In experiments on bulk LiO (P63/mmc), the optical gap is 3.0 eV (powder, 295 K, UV/Vis diffuse reflectance). Within r²SCAN+D4, the (11-20) face of LiO (dilithium peroxide) in P-6m2, hexagonal (6.2 Å thin film) is found to have a theoretical band gap E_g of 2.11 eV.
Within HSE, the (1 0 0) face of Sc5AsTe5 in C2/m, monoclinic (12.0 Å thin film) is found to have a theoretical band gap E_g of 0.00 eV.
When bulk CdS (P63mc) is measured, the band gap is 2.4 eV (bulk). Within DFT-LDA, the (0 0 1) face of CdS (cadmium monosulfide) in P4_2/mnm, tetragonal (10.4 Å thin film) is found to have a theoretical band gap E_g of 1.31 eV.
As measured, bulk ZnCN2 (I-42d) has a band gap of 4.32 eV (indirect gap). Within HISS, the (1 1 0) face of ZnCN2 (zinc carbodiimide) in I-42d, tetragonal (15.5 Å thin film) is found to have a theoretical band gap E_g of 5.09 eV.
The (11-20) face of RuCo2Ni in P-6m2, hexagonal (5.1 Å thin film) was studied in GGA-PBEsol, where its theoretical band gap E_g equals 0.00 eV.
ordered MoSe1.5Te0.25S0.25 in P1, triclinic was studied in r²SCAN+SOC, where its theoretical band gap E_g equals 0.00 eV.
Within HSE, Ca3TeC3 in P-6m2 is found to have a theoretical band gap E_g of 1.46 eV.
K2Pb2Ge2O7 in P-3, trigonal was studied in HISS, where its theoretical band gap E_g equals 4.62 eV.
Within HISS, the (010) surface of TiCoNi4Al4 in Cm (4.1 Å film) is found to have a theoretical band gap E_g of 0.00 eV.
The (0 0 1) face of CrCu8 in I4/mmm, tetragonal (3.6 Å thin film) was studied in HSEsol, where its theoretical band gap E_g equals 0.00 eV.
As measured, bulk ScPdSi (Pnma) has a band gap of 0 eV (a metal, no gap). Within r²SCAN+SOC, the (11-20) face of ScPdSi in P-6m2, hexagonal (4.2 Å thin film) is found to have a theoretical band gap E_g of 0.00 eV.
Within r²SCAN, the (110) surface of FeCo2Pt in P4mm (5.6 Å film) is found to have a theoretical band gap E_g of 0.00 eV.
Within rev-vdW-DF2, a sheet of InGa3Te2Se2 in Cm (2 layers) is found to have a theoretical band gap E_g of 0.41 eV.
The (0 0 1) face of CaPdAs2 in Cmcm, orthorhombic (9.3 Å thin film) was studied in GGA-PBEsol, where its theoretical band gap E_g equals 0.00 eV.
Within HISS, the (11-20) face of Zr2S in P-3m1, trigonal (10.6 Å thin film) is found to have a theoretical band gap E_g of 0.00 eV.
Within EV93, the (1 1 0) face of Ga2AsBi in I-42d, tetragonal (10.6 Å thin film) is found to have a theoretical band gap E_g of 0.66 eV.
Within HSE06+D3, a sheet of ZrTeSe4 in P2/m, monoclinic (1 layer thick) is found to have a theoretical band gap E_g of 1.45 eV.
Within HSE, CaScCuSe3 in P21/m is found to have a theoretical band gap E_g of 1.29 eV.
Sc2NiAs in Amm2 was studied in GGA-PBEsol, where its theoretical band gap E_g equals 0.00 eV.
The (1 0 1) face of Ti4PtZn in P4/mmm, tetragonal (8.9 Å thin film) was studied in HSE, where its theoretical band gap E_g equals 0.00 eV.
Within HSE, the (0 0 1) face of ScAgSe2 in P2_12_12_1, orthorhombic (13.1 Å thin film) is found to have a theoretical band gap E_g of 1.73 eV.
CaMgAg5 in I-4m2, tetragonal was studied in MGGAC, where its theoretical band gap E_g equals 0.00 eV.
Cd8TeSe4S3 in Cm was studied in GGA-PBEsol, where its theoretical band gap E_g equals 0.54 eV.
Within HSE, the (0 0 1) face of PtCu in I4_1/amd, tetragonal (20.9 Å thin film) is found to have a theoretical band gap E_g of 0.00 eV.